Q: What does SevenNet-0+D3(BJ) (machine-learned potential) give for BaAl2O4 in No. 182?
A: The average volume per atom is 15.1 Å3/atom.
Experimentally, it has a volume of 14.82 Å³/atom (diffraction).

Q: What does r2SCAN meta-GGA give for CSnPb2 in No. 31?
A: The average volume per atom is 28.0 Å3/atom.

Q: What does PET-OMAD-S (machine-learned potential) give for La2PdGe2 in No. 12?
A: The average volume per atom is 23.6 Å3/atom.

Q: What does r2SCAN meta-GGA give for IrRhGa8Al2 in No. 97?
A: The average volume per atom is 16.5 Å3/atom.

Q: What does GGA-PBEsol give for Al2MnWO8 in No. 65?
A: The average volume per atom is 9.6 Å3/atom.

Task: estimate the GGA-PBEsol result for Sr2PdAg3Ga4 in P-4m2.
Answer: average volume per atom 20.7 Å3/atom

Q: What does GGA-PBEsol give for RbTlS in No. 156?
A: The average volume per atom is 33.2 Å3/atom.

Task: estimate the GGA-PBEsol result for CsKNaI3 in C2/m.
Answer: average volume per atom 43.2 Å3/atom

Task: estimate the HSE06 hybrid DFT result for Rb2MgCdF6 in No. 225.
Answer: average volume per atom 15.4 Å3/atom

Q: What does PET-OMAD-S (machine-learned potential) give for Ag4Al3GaS8 in C2?
A: The average volume per atom is 20.7 Å3/atom.

Task: estimate the PET-OMat-S (machine-learned potential) result for CdO in P63/mmc.
Answer: average volume per atom 16.1 Å3/atom
Experiment gives CdO (Fm-3m) a volume of 12.94 Å³/atom (diffraction).

Task: estimate the GGA-PBEsol result for Sr2FeTaO6 in P21/c (remark: not the ground state).
Answer: average volume per atom 12.4 Å3/atom
When Sr2FeTaO6 (P21/c) is measured, the volume is 12.57 Å³/atom (diffraction).

Task: estimate the r2SCAN meta-GGA result for CdGaNO in No. 29.
Answer: average volume per atom 13.4 Å3/atom

Task: estimate the GGA-PBEsol result for TaTe4 in No. 124.
Answer: average volume per atom 28.5 Å3/atom
Experiment gives TaTe4 (P4cc) a volume of 28.89 Å³/atom (diffraction).

Q: What does HSE06 hybrid DFT give for BaCaZnAs2 in No. 36?
A: The average volume per atom is 26.9 Å3/atom.

Task: estimate the r2SCAN meta-GGA result for TaNbMo12 in No. 148.
Answer: average volume per atom 15.9 Å3/atom